DFT results

We ran GGA-PBEsol on CsPbBr2Cl (space group P4/mmm) and found that its volume is 38.7 Å³/atom.

We ran PET-OMAD-S (machine-learned potential) on TiTaC (space group Imma, #74) and found that its volume is 13.4 Å³/atom.

We ran MACE-MPA-0 (machine-learned potential) on Sn$_3$SiO$_8$ (space group P2/m, #10) and found that its volume is 11.4 Å³/atom.

When In2Al3As5 (space group R3m) is calculated with GGA-PBEsol, the volume is 24.9 Å³/atom.

When Mg3Zn4CdS8 (space group Pm) is calculated with PET-OMAD-S+D3(BJ) (machine-learned potential), the volume is 20.5 Å³/atom.

When CoNiAl$_2$ (space group P4/mmm, #123) is calculated with CHGNet 0.3.0 (machine-learned potential), the volume is 11.8 Å³/atom.

We ran PBE+D3(BJ) on ordered BiSb$_3$Se$_{0.5}$S$_{0.5}$Te$_5$ (space group Pm) and found that its volume is 30.8 Å³/atom.

When SnMoO$_5$ (space group Pmc2$_1$, #26) is calculated with r2SCAN+SOC, the volume is 16.0 Å³/atom.

When zinc rhodium oxide (space group Fd$\bar{3}$m, #227) is calculated with SevenNet-l3i5 (machine-learned potential), the volume is 11.6 Å³/atom. In the lab, it shows a volume of 11.12 Å³/atom (diffraction).

We ran GGA-PBEsol on Ta$_2$Nb$_2$V$_2$C$_5$N (space group Pm, #6) and found that its volume is 10.9 Å³/atom.

When Sr$_2$ZrTiO$_6$ (space group Fm$\bar{3}$m, #225) is calculated with rigid-ion Morse (force field), the volume is 13.1 Å³/atom.

We ran GGA-PBE on orthorhombic magnesium silicon nitride (space group Pna2$_1$, #33) and found that its volume is 10.9 Å³/atom.

When CuAl$_3$ (space group P$\bar{3}$m1, #164) is calculated with EAM (force field), the volume is 14.7 Å³/atom.

We ran GGA-PBEsol on Sc$_3$AlN$_4$ (space group R$\bar{3}$m, #166) and found that its volume is 10.5 Å³/atom.

When SrPtAs (space group P6$_3$/mmc, #194) is calculated with PET-OMat-S (machine-learned potential), the volume is 24.2 Å³/atom.

When In$_4$P$_3$As (space group Cm, #8) is calculated with r2SCAN meta-GGA, the volume is 26.4 Å³/atom.

We ran PET-OMAD-S (machine-learned potential) on ReSTe (space group F$\bar{4}$3m, #216) and found that its volume is 21.1 Å³/atom. In experiments on it, the volume is 21.11 Å³/atom (296 K, diffraction).

When iron(III) niobate (space group Cmmm, #65) is calculated with GGA-PBEsol (remark: not the ground state), the volume is 11.0 Å³/atom. Measurements on FeNbO4 (P2/c) find a volume of 10.82 Å³/atom (diffraction).

We ran r2SCAN meta-GGA on Ta$_2$VMoO$_6$ (space group R3, #146) and found that its volume is 11.1 Å³/atom.

We ran PET-OMAD-S (machine-learned potential) on Cd$_6$Zn$_4$S$_6$TeSe$_3$ (space group P1, #1) and found that its volume is 24.1 Å³/atom.

When Mn2CoNi (space group P4/mmm) is calculated with PET-OMat-S (machine-learned potential), the volume is 12.0 Å³/atom.

When Ta2O5 (space group Pbam) is calculated with MACE-MPA-0 (machine-learned potential), the volume is 17.4 Å³/atom. Experiment gives Ta2O5 (Pmmm) a volume of 12.73 Å³/atom (diffraction).

We ran GGA-PBEsol on Rb$_2$AgInBrCl$_5$ (space group I4mm, #107) and found that its volume is 28.1 Å³/atom.

When LiBiO3 (space group R-3) is calculated with r2SCAN meta-GGA, the volume is 12.4 Å³/atom.

We ran MACE-MPA-0 (machine-learned potential) on LiCd (space group R$\bar{3}$m, #166) and found that its volume is 19.7 Å³/atom.

We ran GGA-PBE on CuNi$_{11}$Al$_4$ (space group Pm$\bar{3}$m, #221) and found that its volume is 11.5 Å³/atom.

We ran GGA-PBE on HfZr$_2$N$_4$ (space group I$\bar{4}$2d, #122) and found that its volume is 15.9 Å³/atom.

When Te$_2$GeO$_6$ (space group P2$_1$/c, #14) is calculated with SevenNet-0 (machine-learned potential), the volume is 15.6 Å³/atom. In experiments on it, the volume is 14.81 Å³/atom (293 K, diffraction).

We ran PBE+D3(BJ) on Nb3Se2S4 (space group P1) and found that its volume is 19.4 Å³/atom.

When Mg$_3$LiAu$_2$ (space group P$\bar{3}$m1, #164) is calculated with MACE-MPA-0 (machine-learned potential), the volume is 18.0 Å³/atom.

When YSc$_2$AlN$_4$ (space group Pmm2, #25) is calculated with GGA-PBEsol, the volume is 11.4 Å³/atom.

When Sc$_3$In$_2$N$_5$ (space group C2/m, #12) is calculated with GGA-PBE, the volume is 12.1 Å³/atom.